Simulation summary

Crystal & Symmetry & Theory & Volume [Å3/atom] & expt. \\
\hline
hexagonal Ga$_3$Ge$_2$O$_{10}$Pr$_3$S$_3$ & P$\bar{6}$2c & HSE06+D3 & 15 & - \\
spinel CoCr$_2$O$_4$ & - & RPBE & 11 & volume 10.34 Å³/atom (diffraction) \\
alpha-NaO$_3$V & - & PBEsol & 14 & NaO3V (Cc): volume 13.74 Å³/atom (diffraction) \\
Y-124 (Ba$_2$Cu$_4$O$_8$Y) & - & r²SCAN & 13 & volume 13.42 Å³/atom (11 K, diffraction) \\
L12 Ni$_3$Si & - & revTPSS & 10 & - \\
corundum-type Mg$_4$O$_9$Ta$_2$ & P$\bar{3}$c1 & B3LYP & 11 & volume 10.82 Å³/atom (diffraction) \\
perovskite EuO$_3$Ti & Pm$\bar{3}$m & PBE & 12 & volume 11.91 Å³/atom (diffraction) \\
B2 NiTi & - & r2SCANh & 14 & NiTi (P21/m): volume 13.73 Å³/atom (diffraction) \\